First-principles data

We ran Boltzmann equation in r2SCAN on monoclinic Ca$_3$Al$_2$N$_4$ [C2/c, No. 15] and found that its share of the lattice thermal conductivity that is tunnelling between modes at 300 K by the Boltzmann equation in r2SCAN is 10.00 %, its ratio of the best direction's lattice thermal conductivity to the worst's at 300 K by the Boltzmann equation in r2SCAN is 1.30, its lattice thermal conductivity in its worst direction at 300 K by the Boltzmann equation in r2SCAN is 5.08 W/(m K), its mean width of the phonons, as a share of their frequency, in r2SCAN at 300 K is 1.8 % and its mean lattice thermal conductivity at 300 K by the Boltzmann equation in r2SCAN is 5.75 W/(m K).

When trigonal HgSnTeO$_6$ [P-31c, No. 163] is calculated with Boltzmann equation in r2SCAN, the share of the lattice thermal conductivity that is tunnelling between modes at 300 K by the Boltzmann equation in r2SCAN is 5.67 %, the ratio of the best direction's lattice thermal conductivity to the worst's at 300 K by the Boltzmann equation in r2SCAN is 1.73, the lattice thermal conductivity in its worst direction at 300 K by the Boltzmann equation in r2SCAN is 3.03 W/(m K), the mean width of the phonons, as a share of their frequency, at 300 K by the Boltzmann equation in r2SCAN is 1.30 % and the mean lattice thermal conductivity in r2SCAN at 300 K is 4.5 W/(m K).

When orthorhombic Sr$_4$Zr$_3$O$_{10}$ [Pbca, No. 61] is calculated with Boltzmann equation in r2SCAN, the share of the lattice thermal conductivity that is tunnelling between modes at 300 K by the Boltzmann equation in r2SCAN is 35.33 % and the mean width of the phonons, as a share of their frequency, in r2SCAN at 300 K is 3.8 %.

When Ba2AsBr [R-3m, #166] is calculated with Boltzmann equation in r2SCAN, the share of the lattice thermal conductivity that is tunnelling between modes at 300 K by the Boltzmann equation in r2SCAN is 3.31 %, the ratio of the best direction's lattice thermal conductivity to the worst's at 300 K by the Boltzmann equation in r2SCAN is 2.31, the lattice thermal conductivity in its worst direction at 300 K by the Boltzmann equation in r2SCAN is 1.00 W/(m K), the mean width of the phonons, as a share of their frequency, at 300 K by the Boltzmann equation in r2SCAN is 2.17 % and the mean lattice thermal conductivity in r2SCAN at 300 K is 1.9 W/(m K).

When tetragonal LiHgVO$_4$ [P-42$_1$m, No. 113] is calculated with Boltzmann equation in r2SCAN+rVV10, the share of the lattice thermal conductivity that is tunnelling between modes at 300 K by the Boltzmann equation in r2SCAN is 14.39 %, the ratio of the lattice thermal conductivity in r2SCAN with dispersion forces at 300 K in the best direction to that in the worst is 3.48, the lattice thermal conductivity in its worst direction at 300 K by the Boltzmann equation in r2SCAN is 1.04 W/(m K), the mean width of the phonons, as a share of their frequency, in r2SCAN with dispersion forces at 300 K is 3.5 % and the mean lattice thermal conductivity at 300 K by the Boltzmann equation in r2SCAN is 2.77 W/(m K).

When β-Al$_2$TiO$_5$ [Cmcm, No. 63] is calculated with Boltzmann equation in r2SCAN, the share of the lattice thermal conductivity that is tunnelling between modes at 300 K by the Boltzmann equation in r2SCAN is 6.70 % and the mean width of the phonons, as a share of their frequency, in r2SCAN at 300 K is 2.4 %.

We ran Boltzmann equation in r2SCAN+rVV10 on orthorhombic ordered Cd$_{0.75}$Zn$_{0.25}$S [Pmn2$_1$, No. 31] and found that its share of the lattice thermal conductivity that is tunnelling between modes at 300 K by the Boltzmann equation in r2SCAN is 1.45 %, its ratio of the best direction's lattice thermal conductivity to the worst's at 300 K by the Boltzmann equation in r2SCAN is 1.16, its lattice thermal conductivity in its worst direction at 300 K by the Boltzmann equation in r2SCAN is 6.66 W/(m K), its mean width of the phonons, as a share of their frequency, in r2SCAN with dispersion forces at 300 K is 0.9 % and its mean lattice thermal conductivity at 300 K by the Boltzmann equation in r2SCAN is 7.11 W/(m K).

We ran Boltzmann equation in r2SCAN on argutite (GeO$_2$) and found that its share of the lattice thermal conductivity that is tunnelling between modes at 300 K by the Boltzmann equation in r2SCAN is 1.00 %, its ratio of the best direction's lattice thermal conductivity to the worst's at 300 K by the Boltzmann equation in r2SCAN is 1.60, its lattice thermal conductivity in its worst direction at 300 K by the Boltzmann equation in r2SCAN is 39.01 W/(m K), its mean width of the phonons, as a share of their frequency, at 300 K by the Boltzmann equation in r2SCAN is 0.90 % and its mean lattice thermal conductivity in r2SCAN at 300 K is 46.76 W/(m K). In the lab, GeO2 (P42/mnm) shows a thermal conductivity of 52.9 W/(m K) (film, 1100 nm, along c, 300 K, time-domain thermoreflectance).

When Ag2MgSnS4 [P-42m] is calculated with Boltzmann equation in r2SCAN, the share of the lattice thermal conductivity that is tunnelling between modes at 300 K by the Boltzmann equation in r2SCAN is 12.54 %, the ratio of the best direction's lattice thermal conductivity to the worst's at 300 K by the Boltzmann equation in r2SCAN is 1.58, the lattice thermal conductivity in its worst direction at 300 K by the Boltzmann equation in r2SCAN is 0.80 W/(m K), the mean width of the phonons, as a share of their frequency, at 300 K by the Boltzmann equation in r2SCAN is 5.67 % and the mean lattice thermal conductivity at 300 K by the Boltzmann equation in r2SCAN is 1.11 W/(m K).

When orthorhombic Ca$_5$Ga$_2$Sb$_6$ [Pbam, No. 55] is calculated with Boltzmann equation in r2SCAN+rVV10, the share of the lattice thermal conductivity that is tunnelling between modes at 300 K by the Boltzmann equation in r2SCAN is 11.39 %, the ratio of the best direction's lattice thermal conductivity to the worst's at 300 K by the Boltzmann equation in r2SCAN is 2.00, the lattice thermal conductivity in its worst direction at 300 K by the Boltzmann equation in r2SCAN is 1.26 W/(m K), the mean width of the phonons, as a share of their frequency, at 300 K by the Boltzmann equation in r2SCAN is 1.99 % and the mean lattice thermal conductivity in r2SCAN with dispersion forces at 300 K is 1.69 W/(m K).

When rhombohedral ordered In$_{1.5}$Ga$_{0.5}$O$_3$ [R-3, No. 148] is calculated with Boltzmann equation in r2SCAN, the share of the lattice thermal conductivity that is tunnelling between modes at 300 K by the Boltzmann equation in r2SCAN is 5.28 %, the ratio of the best direction's lattice thermal conductivity to the worst's at 300 K by the Boltzmann equation in r2SCAN is 1.19, the lattice thermal conductivity in its worst direction at 300 K by the Boltzmann equation in r2SCAN is 10.46 W/(m K), the mean width of the phonons, as a share of their frequency, at 300 K by the Boltzmann equation in r2SCAN is 1.96 %, the mean lattice thermal conductivity at 300 K by the Boltzmann equation in r2SCAN is 11.80 W/(m K) and the mean lattice thermal conductivity in r2SCAN at 300 K in grains of 20 nm is 3.41 W/(m K).

We ran Boltzmann equation in r2SCAN on Al2(CN2)3 [R-3c] and found that its share of the lattice thermal conductivity that is tunnelling between modes at 300 K by the Boltzmann equation in r2SCAN is 4.69 %, its ratio of the best direction's lattice thermal conductivity to the worst's at 300 K by the Boltzmann equation in r2SCAN is 1.48, its lattice thermal conductivity in its worst direction at 300 K by the Boltzmann equation in r2SCAN is 12.83 W/(m K), its mean width of the phonons, as a share of their frequency, at 300 K by the Boltzmann equation in r2SCAN is 1.11 % and its mean lattice thermal conductivity in r2SCAN at 300 K is 14.89 W/(m K).